DFT results

Crystal & Symmetry & Method & Remark & Result & experiment \\
\hline
ordered Bi$_{2}$Te$_{1.5}$S$_{1.5}$ & R3m, rhombohedral & Boltzmann equation in r2SCAN+rVV10 & - & proportion of κ$_{L}$ due to wave-like phonon tunnelling at 300 K (Boltzmann equation, r2SCAN) 11.86 %; mean relative phonon linewidth at 300 K (dispersion-corrected r2SCAN) 4.3 %; r2SCAN BTE lattice thermal conductivity at 300 K, averaged over x, y and z 1.62 W m⁻¹ K⁻¹ & - \\
BaSn$_{2}$S$_{5}$ & Pccn, orthorhombic & Boltzmann equation in r2SCAN & - & proportion of κ$_{L}$ due to wave-like phonon tunnelling at 300 K (Boltzmann equation, r2SCAN) 14.83 %; highest-to-lowest directional ratio of lattice thermal conductivity κ$_{l}$ at 300 K obtained by solving the BTE with r2SCAN force constants 3.46; r2SCAN BTE phonon thermal conductivity κ$_{ph}$ in the direction of poorest heat conduction at 300 K 0.59 W m⁻¹ K⁻¹; r2SCAN average phonon linewidth-to-frequency ratio at 300 K 2.7 %; average lattice thermal conductivity at 300 K (r2SCAN) 1.29 W m⁻¹ K⁻¹ & - \\
ordered MgSe$_{0.5}$S$_{0.5}$ & P$\bar{4}$m2, tetragonal & Boltzmann equation in r2SCAN & - & proportion of κ$_{L}$ due to wave-like phonon tunnelling at 300 K (Boltzmann equation, r2SCAN) 0.32 %; highest-to-lowest directional ratio of lattice thermal conductivity κ$_{l}$ at 300 K obtained by solving the BTE with r2SCAN force constants 1.29; r2SCAN BTE phonon thermal conductivity κ$_{ph}$ in the direction of poorest heat conduction at 300 K 17.15 W m⁻¹ K⁻¹; average phonon linewidth-to-frequency ratio at 300 K from the Boltzmann transport equation with r2SCAN 0.70 %; r2SCAN BTE lattice thermal conductivity at 300 K, averaged over x, y and z 20.44 W m⁻¹ K⁻¹ & - \\
HfGeO4 & I41/a & Boltzmann equation in r2SCAN & - & proportion of κ$_{L}$ due to wave-like phonon tunnelling at 300 K (Boltzmann equation, r2SCAN) 3.00 %; highest-to-lowest directional ratio of lattice thermal conductivity κ$_{l}$ at 300 K obtained by solving the BTE with r2SCAN force constants 1.42; κ$_{lat}$ along the lowest-conductivity axis (T = 300 K, r²SCAN) 9.70 W m⁻¹ K⁻¹; average phonon linewidth-to-frequency ratio at 300 K from the Boltzmann transport equation with r2SCAN 1.10 %; r2SCAN BTE lattice thermal conductivity at 300 K, averaged over x, y and z 12.45 W m⁻¹ K⁻¹ & - \\
Sr$_{4}$SiP$_{4}$ & P$\bar{4}$3n, cubic & Boltzmann equation in r2SCAN+rVV10 & - & proportion of κ$_{L}$ due to wave-like phonon tunnelling at 300 K (Boltzmann equation, r2SCAN) 11.18 %; highest-to-lowest directional ratio of lattice thermal conductivity κ$_{l}$ at 300 K obtained by solving the BTE with r2SCAN force constants 1.00; r2SCAN BTE phonon thermal conductivity κ$_{ph}$ in the direction of poorest heat conduction at 300 K 4.19 W m⁻¹ K⁻¹; average phonon linewidth-to-frequency ratio at 300 K from the Boltzmann transport equation with r2SCAN 2.06 %; average κ$_{lat}$ (r2SCAN+vdW, 300 K) 4.19 W m⁻¹ K⁻¹ & - \\
AgZn$_{2}$InPo$_{4}$ & I$\bar{4}$2m, tetragonal & Boltzmann equation in r2SCAN & - & proportion of κ$_{L}$ due to wave-like phonon tunnelling at 300 K (Boltzmann equation, r2SCAN) 3.00 %; average phonon linewidth-to-frequency ratio at 300 K from the Boltzmann transport equation with r2SCAN 2.20 % & - \\
CuAlSeS & Cc, monoclinic & Boltzmann equation in r2SCAN & - & proportion of κ$_{L}$ due to wave-like phonon tunnelling at 300 K (Boltzmann equation, r2SCAN) 1.71 %; highest-to-lowest directional ratio of lattice thermal conductivity κ$_{l}$ at 300 K obtained by solving the BTE with r2SCAN force constants 1.19; r2SCAN BTE phonon thermal conductivity κ$_{ph}$ in the direction of poorest heat conduction at 300 K 5.45 W m⁻¹ K⁻¹; average phonon linewidth-to-frequency ratio at 300 K from the Boltzmann transport equation with r2SCAN 2.34 %; average lattice thermal conductivity at 300 K (r2SCAN) 5.97 W m⁻¹ K⁻¹ & - \\
Cu$_{2}$ZnSiTe$_{2}$Se$_{2}$ & C2, monoclinic & Boltzmann equation in r2SCAN & - & proportion of κ$_{L}$ due to wave-like phonon tunnelling at 300 K (Boltzmann equation, r2SCAN) 1.44 %; highest-to-lowest directional ratio of lattice thermal conductivity κ$_{l}$ at 300 K obtained by solving the BTE with r2SCAN force constants 1.16; r2SCAN BTE phonon thermal conductivity κ$_{ph}$ in the direction of poorest heat conduction at 300 K 5.20 W m⁻¹ K⁻¹; average phonon linewidth-to-frequency ratio at 300 K from the Boltzmann transport equation with r2SCAN 1.66 %; r2SCAN BTE lattice thermal conductivity at 300 K, averaged over x, y and z 5.73 W m⁻¹ K⁻¹; r2SCAN orientationally averaged lattice thermal conductivity κ$_{lat}$ for 20 nm grains at 300 K 1.44 W m⁻¹ K⁻¹ & - \\
K$_{2}$NaGaP$_{2}$ & Ibam, orthorhombic & Boltzmann equation in r2SCAN & - & proportion of κ$_{L}$ due to wave-like phonon tunnelling at 300 K (Boltzmann equation, r2SCAN) 6.99 %; highest-to-lowest directional ratio of lattice thermal conductivity κ$_{l}$ at 300 K obtained by solving the BTE with r2SCAN force constants 2.23; r2SCAN BTE phonon thermal conductivity κ$_{ph}$ in the direction of poorest heat conduction at 300 K 1.43 W m⁻¹ K⁻¹; average phonon linewidth-to-frequency ratio at 300 K from the Boltzmann transport equation with r2SCAN 2.14 %; average lattice thermal conductivity at 300 K (r2SCAN) 2.3 W m⁻¹ K⁻¹ & - \\
PrNbO4 & C2/c & Boltzmann equation in r2SCAN & - & proportion of κ$_{L}$ due to wave-like phonon tunnelling at 300 K (Boltzmann equation, r2SCAN) 11.34 %; highest-to-lowest directional ratio of lattice thermal conductivity κ$_{l}$ at 300 K obtained by solving the BTE with r2SCAN force constants 1.44; r2SCAN BTE phonon thermal conductivity κ$_{ph}$ in the direction of poorest heat conduction at 300 K 2.95 W m⁻¹ K⁻¹; average phonon linewidth-to-frequency ratio at 300 K from the Boltzmann transport equation with r2SCAN 2.72 %; average lattice thermal conductivity at 300 K (r2SCAN) 3.62 W m⁻¹ K⁻¹ & - \\
SrCu$_{3}$Se$_{3}$ & R$\bar{3}$, rhombohedral & Boltzmann equation in r2SCAN+rVV10 & - & proportion of κ$_{L}$ due to wave-like phonon tunnelling at 300 K (Boltzmann equation, r2SCAN) 17.20 %; average phonon linewidth-to-frequency ratio at 300 K from the Boltzmann transport equation with r2SCAN 5.23 % & - \\
CoScTe & F$\bar{4}$3m, cubic & Boltzmann equation in r2SCAN & - & proportion of κ$_{L}$ due to wave-like phonon tunnelling at 300 K (Boltzmann equation, r2SCAN) 0.40 %; highest-to-lowest directional ratio of lattice thermal conductivity κ$_{l}$ at 300 K obtained by solving the BTE with r2SCAN force constants 1.00; r2SCAN BTE phonon thermal conductivity κ$_{ph}$ in the direction of poorest heat conduction at 300 K 15.01 W m⁻¹ K⁻¹; average phonon linewidth-to-frequency ratio at 300 K from the Boltzmann transport equation with r2SCAN 0.44 %; r2SCAN BTE lattice thermal conductivity at 300 K, averaged over x, y and z 15.01 W m⁻¹ K⁻¹ & - \\
HfOSe & P2$_{1}$3, cubic & Boltzmann equation in r2SCAN & - & proportion of κ$_{L}$ due to wave-like phonon tunnelling at 300 K (Boltzmann equation, r2SCAN) 1.20 %; highest-to-lowest directional ratio of lattice thermal conductivity κ$_{l}$ at 300 K obtained by solving the BTE with r2SCAN force constants 1.00; r2SCAN BTE phonon thermal conductivity κ$_{ph}$ in the direction of poorest heat conduction at 300 K 7.93 W m⁻¹ K⁻¹; average phonon linewidth-to-frequency ratio at 300 K from the Boltzmann transport equation with r2SCAN 0.61 %; average lattice thermal conductivity at 300 K (r2SCAN) 7.93 W m⁻¹ K⁻¹ & - \\
alpha-ZnP$_{2}$ & P4$_{3}$2$_{1}$2, tetragonal & Boltzmann equation in r2SCAN & - & proportion of κ$_{L}$ due to wave-like phonon tunnelling at 300 K (Boltzmann equation, r2SCAN) 1.08 %; highest-to-lowest directional ratio of lattice thermal conductivity κ$_{l}$ at 300 K obtained by solving the BTE with r2SCAN force constants 1.15; r2SCAN BTE phonon thermal conductivity κ$_{ph}$ in the direction of poorest heat conduction at 300 K 17.82 W m⁻¹ K⁻¹; average phonon linewidth-to-frequency ratio at 300 K from the Boltzmann transport equation with r2SCAN 0.75 %; r2SCAN BTE lattice thermal conductivity at 300 K, averaged over x, y and z 19.65 W m⁻¹ K⁻¹ & thermal conductivity 14 W/(m K) (single crystal, 300 K) \\
MgGa2GeN4 & I-42m & Boltzmann equation in r2SCAN & - & proportion of κ$_{L}$ due to wave-like phonon tunnelling at 300 K (Boltzmann equation, r2SCAN) 0.14 %; highest-to-lowest directional ratio of lattice thermal conductivity κ$_{l}$ at 300 K obtained by solving the BTE with r2SCAN force constants 1.00; κ$_{lat}$ along the lowest-conductivity axis (T = 300 K, r²SCAN) 89.0 W m⁻¹ K⁻¹; average phonon linewidth-to-frequency ratio at 300 K from the Boltzmann transport equation with r2SCAN 0.41 %; r2SCAN BTE lattice thermal conductivity at 300 K, averaged over x, y and z 89.22 W m⁻¹ K⁻¹ & - \\
pyroxene-type BiGaO$_{3}$ & - & Boltzmann equation in r2SCAN & - & proportion of κ$_{L}$ due to wave-like phonon tunnelling at 300 K (Boltzmann equation, r2SCAN) 15.33 %; highest-to-lowest directional ratio of lattice thermal conductivity κ$_{l}$ at 300 K obtained by solving the BTE with r2SCAN force constants 2.12; r2SCAN BTE phonon thermal conductivity κ$_{ph}$ in the direction of poorest heat conduction at 300 K 1.89 W m⁻¹ K⁻¹; average phonon linewidth-to-frequency ratio at 300 K from the Boltzmann transport equation with r2SCAN 2.80 %; r2SCAN BTE lattice thermal conductivity at 300 K, averaged over x, y and z 3.02 W m⁻¹ K⁻¹ & - \\
Cd$_{4}$Ta$_{2}$O$_{9}$ & P$\bar{3}$c1, trigonal & Boltzmann equation in r2SCAN & - & proportion of κ$_{L}$ due to wave-like phonon tunnelling at 300 K (Boltzmann equation, r2SCAN) 13.75 %; highest-to-lowest directional ratio of lattice thermal conductivity κ$_{l}$ at 300 K obtained by solving the BTE with r2SCAN force constants 1.01; r2SCAN BTE phonon thermal conductivity κ$_{ph}$ in the direction of poorest heat conduction at 300 K 3.61 W m⁻¹ K⁻¹; average phonon linewidth-to-frequency ratio at 300 K from the Boltzmann transport equation with r2SCAN 3.38 %; average lattice thermal conductivity at 300 K (r2SCAN) 3.62 W m⁻¹ K⁻¹ & - \\
SrZrO3 & Pnma & Boltzmann equation in r2SCAN & - & proportion of κ$_{L}$ due to wave-like phonon tunnelling at 300 K (Boltzmann equation, r2SCAN) 15.52 %; highest-to-lowest directional ratio of lattice thermal conductivity κ$_{l}$ at 300 K obtained by solving the BTE with r2SCAN force constants 1.06; r2SCAN BTE phonon thermal conductivity κ$_{ph}$ in the direction of poorest heat conduction at 300 K 3.67 W m⁻¹ K⁻¹; r2SCAN average phonon linewidth-to-frequency ratio at 300 K 3.2 %; r2SCAN BTE lattice thermal conductivity at 300 K, averaged over x, y and z 3.76 W m⁻¹ K⁻¹ & thermal conductivity 0.0226 W/(cm K) (ceramic, 298.2 K, 88% dense) \\
wurtzite-derived Zn$_{2}$PN$_{3}$ & - & Boltzmann equation in r2SCAN & - & proportion of κ$_{L}$ due to wave-like phonon tunnelling at 300 K (Boltzmann equation, r2SCAN) 0.64 %; highest-to-lowest directional ratio of lattice thermal conductivity κ$_{l}$ at 300 K obtained by solving the BTE with r2SCAN force constants 1.25; r2SCAN BTE phonon thermal conductivity κ$_{ph}$ in the direction of poorest heat conduction at 300 K 26.96 W m⁻¹ K⁻¹; average phonon linewidth-to-frequency ratio at 300 K from the Boltzmann transport equation with r2SCAN 1.06 %; r2SCAN BTE lattice thermal conductivity at 300 K, averaged over x, y and z 30.06 W m⁻¹ K⁻¹; r2SCAN orientationally averaged lattice thermal conductivity κ$_{lat}$ for 20 nm grains at 300 K 4.36 W m⁻¹ K⁻¹ & - \\
CaY$_{2}$Te$_{4}$ & P2/m, monoclinic & Boltzmann equation in r2SCAN & - & proportion of κ$_{L}$ due to wave-like phonon tunnelling at 300 K (Boltzmann equation, r2SCAN) 2.81 %; highest-to-lowest directional ratio of lattice thermal conductivity κ$_{l}$ at 300 K obtained by solving the BTE with r2SCAN force constants 2.13; r2SCAN BTE phonon thermal conductivity κ$_{ph}$ in the direction of poorest heat conduction at 300 K 1.97 W m⁻¹ K⁻¹; average phonon linewidth-to-frequency ratio at 300 K from the Boltzmann transport equation with r2SCAN 1.27 %; average lattice thermal conductivity at 300 K (r2SCAN) 3.24 W m⁻¹ K⁻¹ & - \\
Cd$_{4}$BeTe$_{5}$ & I$\bar{4}$, tetragonal & Boltzmann equation in r2SCAN+rVV10 & - & proportion of κ$_{L}$ due to wave-like phonon tunnelling at 300 K (Boltzmann equation, r2SCAN) 2.53 %; highest-to-lowest directional ratio of lattice thermal conductivity κ$_{l}$ at 300 K obtained by solving the BTE with r2SCAN force constants 1.16; r2SCAN BTE phonon thermal conductivity κ$_{ph}$ in the direction of poorest heat conduction at 300 K 3.26 W m⁻¹ K⁻¹; average phonon linewidth-to-frequency ratio at 300 K from the Boltzmann transport equation with r2SCAN 1.45 %; r2SCAN BTE lattice thermal conductivity at 300 K, averaged over x, y and z 3.62 W m⁻¹ K⁻¹ & - \\
Sr$_{2}$InTaO$_{6}$ & P2$_{1}$/c, monoclinic & Boltzmann equation in r2SCAN & - & proportion of κ$_{L}$ due to wave-like phonon tunnelling at 300 K (Boltzmann equation, r2SCAN) 12.63 %; highest-to-lowest directional ratio of lattice thermal conductivity κ$_{l}$ at 300 K obtained by solving the BTE with r2SCAN force constants 1.06; r2SCAN BTE phonon thermal conductivity κ$_{ph}$ in the direction of poorest heat conduction at 300 K 3.96 W m⁻¹ K⁻¹; r2SCAN average phonon linewidth-to-frequency ratio at 300 K 2.8 %; average lattice thermal conductivity at 300 K (r2SCAN) 4.07 W m⁻¹ K⁻¹ & - \\
HgGaAlSe$_{4}$ & I$\bar{4}$, tetragonal & Boltzmann equation in r2SCAN+rVV10 & - & proportion of κ$_{L}$ due to wave-like phonon tunnelling at 300 K (Boltzmann equation, r2SCAN) 2.54 %; highest-to-lowest directional ratio of lattice thermal conductivity κ$_{l}$ at 300 K obtained by solving the BTE with r2SCAN force constants 1.02; r2SCAN BTE phonon thermal conductivity κ$_{ph}$ in the direction of poorest heat conduction at 300 K 2.10 W m⁻¹ K⁻¹; average phonon linewidth-to-frequency ratio at 300 K from the Boltzmann transport equation with r2SCAN 1.70 %; r2SCAN BTE lattice thermal conductivity at 300 K, averaged over x, y and z 2.13 W m⁻¹ K⁻¹ & - \\
MgBe2N2 & P-3m1 & Boltzmann equation in r2SCAN & - & proportion of κ$_{L}$ due to wave-like phonon tunnelling at 300 K (Boltzmann equation, r2SCAN) 0.69 %; highest-to-lowest directional ratio of lattice thermal conductivity κ$_{l}$ at 300 K obtained by solving the BTE with r2SCAN force constants 1.72; r2SCAN BTE phonon thermal conductivity κ$_{ph}$ in the direction of poorest heat conduction at 300 K 27.34 W m⁻¹ K⁻¹; r2SCAN average phonon linewidth-to-frequency ratio at 300 K 0.7 %; average lattice thermal conductivity at 300 K (r2SCAN) 40.47 W m⁻¹ K⁻¹ & - \\
AgZnGaTe$_{3}$ & Cm, monoclinic & Boltzmann equation in r2SCAN+rVV10 & - & proportion of κ$_{L}$ due to wave-like phonon tunnelling at 300 K (Boltzmann equation, r2SCAN) 2.15 %; highest-to-lowest directional ratio of lattice thermal conductivity κ$_{l}$ at 300 K obtained by solving the BTE with r2SCAN force constants 1.36; r2SCAN BTE phonon thermal conductivity κ$_{ph}$ in the direction of poorest heat conduction at 300 K 2.55 W m⁻¹ K⁻¹; average phonon linewidth-to-frequency ratio at 300 K from the Boltzmann transport equation with r2SCAN 2.18 %; average κ$_{lat}$ (r2SCAN+vdW, 300 K) 2.94 W m⁻¹ K⁻¹ & - \\
SiTe & Cmc2$_{1}$, orthorhombic & Boltzmann equation in r2SCAN+rVV10 & relaxed again to a volume 8% larger than its try's & proportion of κ$_{L}$ due to wave-like phonon tunnelling at 300 K (Boltzmann equation, r2SCAN) 0.25 %; highest-to-lowest directional ratio of lattice thermal conductivity κ$_{l}$ at 300 K obtained by solving the BTE with r2SCAN force constants 8.82; κ$_{lat}$ along the lowest-conductivity axis (T = 300 K, r2SCAN+rVV10) 1.57 W m⁻¹ K⁻¹; mean relative phonon linewidth at 300 K (dispersion-corrected r2SCAN) 0.8 %; r2SCAN BTE lattice thermal conductivity at 300 K, averaged over x, y and z 9.55 W m⁻¹ K⁻¹ & - \\
Ba2CaWO6 & I4/m & Boltzmann equation in r2SCAN & - & proportion of κ$_{L}$ due to wave-like phonon tunnelling at 300 K (Boltzmann equation, r2SCAN) 24.59 %; highest-to-lowest directional ratio of lattice thermal conductivity κ$_{l}$ at 300 K obtained by solving the BTE with r2SCAN force constants 1.04; r2SCAN BTE phonon thermal conductivity κ$_{ph}$ in the direction of poorest heat conduction at 300 K 1.36 W m⁻¹ K⁻¹; average phonon linewidth-to-frequency ratio at 300 K from the Boltzmann transport equation with r2SCAN 5.56 %; average lattice thermal conductivity at 300 K (r2SCAN) 1.38 W m⁻¹ K⁻¹ & - \\
Al$_{4}$GeO$_{8}$ & C2/m, monoclinic & Boltzmann equation in r2SCAN & - & proportion of κ$_{L}$ due to wave-like phonon tunnelling at 300 K (Boltzmann equation, r2SCAN) 1.81 %; highest-to-lowest directional ratio of lattice thermal conductivity κ$_{l}$ at 300 K obtained by solving the BTE with r2SCAN force constants 2.54; r2SCAN BTE phonon thermal conductivity κ$_{ph}$ in the direction of poorest heat conduction at 300 K 16.24 W m⁻¹ K⁻¹; average phonon linewidth-to-frequency ratio at 300 K from the Boltzmann transport equation with r2SCAN 0.83 %; average lattice thermal conductivity at 300 K (r2SCAN) 26.9 W m⁻¹ K⁻¹ & - \\
Bi$_{4}$CdO$_{9}$ & P2/c, monoclinic & Boltzmann equation in r2SCAN & - & proportion of κ$_{L}$ due to wave-like phonon tunnelling at 300 K (Boltzmann equation, r2SCAN) 33.42 %; lattice thermal conductivity anisotropy κ$_{max}$/κ$_{min}$ at 300 K (r2SCAN) 1.21; κ$_{lat}$ along the lowest-conductivity axis (T = 300 K, r²SCAN) 1.22 W m⁻¹ K⁻¹; r2SCAN average phonon linewidth-to-frequency ratio at 300 K 4.6 %; r2SCAN BTE lattice thermal conductivity at 300 K, averaged over x, y and z 1.31 W m⁻¹ K⁻¹ & - \\
Ba$_{2}$ZnWO$_{6}$ & Fm$\bar{3}$m, cubic & Boltzmann equation in r2SCAN & - & proportion of κ$_{L}$ due to wave-like phonon tunnelling at 300 K (Boltzmann equation, r2SCAN) 7.12 %; highest-to-lowest directional ratio of lattice thermal conductivity κ$_{l}$ at 300 K obtained by solving the BTE with r2SCAN force constants 1.00; r2SCAN BTE phonon thermal conductivity κ$_{ph}$ in the direction of poorest heat conduction at 300 K 4.53 W m⁻¹ K⁻¹; average phonon linewidth-to-frequency ratio at 300 K from the Boltzmann transport equation with r2SCAN 2.24 %; average lattice thermal conductivity at 300 K (r2SCAN) 4.53 W m⁻¹ K⁻¹ & - \\
ordered Mg$_{0.25}$Hg$_{0.25}$Zn$_{0.5}$Se & I$\bar{4}$2m, tetragonal & Boltzmann equation in r2SCAN+rVV10 & - & proportion of κ$_{L}$ due to wave-like phonon tunnelling at 300 K (Boltzmann equation, r2SCAN) 4.36 %; highest-to-lowest directional ratio of lattice thermal conductivity κ$_{l}$ at 300 K obtained by solving the BTE with r2SCAN force constants 1.29; r2SCAN BTE phonon thermal conductivity κ$_{ph}$ in the direction of poorest heat conduction at 300 K 2.04 W m⁻¹ K⁻¹; average phonon linewidth-to-frequency ratio at 300 K from the Boltzmann transport equation with r2SCAN 2.31 %; average κ$_{lat}$ (r2SCAN+vdW, 300 K) 2.43 W m⁻¹ K⁻¹ & - \\
ScGaO$_{3}$ & P6$_{3}$cm, hexagonal & Boltzmann equation in r2SCAN & - & proportion of κ$_{L}$ due to wave-like phonon tunnelling at 300 K (Boltzmann equation, r2SCAN) 6.19 %; highest-to-lowest directional ratio of lattice thermal conductivity κ$_{l}$ at 300 K obtained by solving the BTE with r2SCAN force constants 1.04; r2SCAN BTE phonon thermal conductivity κ$_{ph}$ in the direction of poorest heat conduction at 300 K 13.05 W m⁻¹ K⁻¹; average phonon linewidth-to-frequency ratio at 300 K from the Boltzmann transport equation with r2SCAN 1.74 %; average lattice thermal conductivity at 300 K (r2SCAN) 13.22 W m⁻¹ K⁻¹ & - \\